DFT results

## (100)-oriented CdSn4Te5 surface (No. 87), 9.8 Å thick layer
DFT-HSE06 results
electron affinity: 3.86 eV

## (001)-oriented K2NaNbSe4 surface (No. 121), 10.9 Å thick layer
DFT-PBEsol results
electron affinity: 3.89 eV

## KNa2VO4 (I-42m), (100) surface, 8.6 Å film
DFT-HSE06 results
electron affinity: 2.26 eV

## SrMgSe2 (R-3m), (11-20) surface, 10.3 Å film
DFT-r2SCAN results
electron affinity: 2.34 eV

## GeSiC (Cm), (010) surface, 9.9 Å film
DFT-HSE06 results
remark: doubtful
electron affinity: 4.63 eV

## Cd3Hg2S2Te3 (Cm), (010) surface, 6.6 Å film
DFT-HSE06 results
electron affinity: 3.84 eV

## (100)-oriented In2PAs surface (No. 31), 10.6 Å thick layer
DFT-HSE06 results
electron affinity: 3.89 eV

## (100)-oriented SrO2 surface (No. 71), 10.5 Å thick layer
DFT-r2SCAN results
electron affinity: 1.23 eV

## YSc2N3 (Pmmn), (100) surface, 4.9 Å film
DFT-HSE06 results
electron affinity: 2.75 eV

## (110)-oriented Sr2CdSb2 surface (No. 36), 9.1 Å thick layer
DFT-r2SCAN results
electron affinity: 2.16 eV

## (11-20)-oriented YCuSe2 surface (No. 156), 8.1 Å thick layer
DFT-HSE06 results
electron affinity: 2.85 eV

## BiIn3S6 (P21/m), (010) surface, 7.7 Å film
DFT-r2SCAN results
electron affinity: 4.70 eV

## Bi3SbS6, slab model of the (110) surface, around 8 Å in thickness, indices relative to the ordered structure's axes, outermost S exchanged for Te
HSEsol results
electron affinity: 4.47 eV

## (010)-oriented Rb2LiVS4 surface (No. 70), 6.5 Å thick layer
DFT-r2SCAN results
electron affinity: 3.26 eV

## (100)-oriented Rb5Au3O2 surface (No. 55), 14.6 Å thick layer
DFT-r2SCAN results
electron affinity: 1.74 eV

## (110)-oriented Sr3In2As4 surface (No. 12), 12.1 Å thick layer
DFT-HSE06 results
electron affinity: 2.51 eV

## MnSnS4 (P2/m), sheet, 1 layer
rVV10 results
electron affinity: 6.38 eV

## (010)-oriented AgTlS surface (No. 62), 8.7 Å thick layer
DFT-r2SCAN results
electron affinity: 3.59 eV

## (101)-oriented MgIn2Se4 surface (No. 121), 10.3 Å thick layer
DFT-HSE06 results
electron affinity: 4.46 eV

## SrMg2I6, iodine-site chlorine (next to 2 Mg and 1 Sr) in a sheet, site fraction 1/18
DFT-PBEsol results
electron affinity: 2.96 eV

## Rb2NiH4, (100) film, about 9 Å thick (on the ordered crystal's own axes), with F for the outermost H
DFT-HSE06 results
electron affinity: 1.83 eV

## (110)-oriented AlSb surface (No. 136), 13.3 Å thick layer
DFT (LDA) results
electron affinity: 4.44 eV
observed: AlSb (F-43m): electron affinity = 3.6 eV ((110) face, photoelectric threshold minus the band gap)

## (100)-oriented GeO2 surface (No. 33), 5.2 Å thick layer
TASK results
electron affinity: 3.18 eV

## HfSnPtSe6, neutral Se-on-Pt antisite in a sheet, 36-atom cell
DFT-r2SCAN results
electron affinity: 5.05 eV

## (110)-oriented TiSiC2 surface (No. 26), 11.4 Å thick layer
WC results
electron affinity: 3.58 eV

## CsAgBr2, slab model of the (100) surface, ~10 Å thick, outermost Ag replaced by Cu
DFT-PBEsol results
electron affinity: 2.94 eV

## ZrTi3Te8, nanosheet
HISS results
electron affinity: 4.82 eV

## RaTe, slab model of the (110) surface, ≈13-Å-thick layer
DFT-PBEsol results
electron affinity: 2.52 eV

## (001)-oriented CaMgGe surface (No. 62), 16.6 Å thick layer
DFT (LDA) results
electron affinity: 2.48 eV

## BeZn4S5 (R3m), (11-20) surface, 5.6 Å film
r2SCAN+D3(BJ)-ATM results
electron affinity: 3.42 eV

## Sn4GeSe10 (C2/m), sheet, 2 layers
r2SCAN+D3(BJ) results
electron affinity: 5.51 eV

## InGa2Te3, neutral tellurium monovacancy (site 6 of 6) in a sheet, supercell size: 36 atoms
r2SCAN-L results
electron affinity: 4.09 eV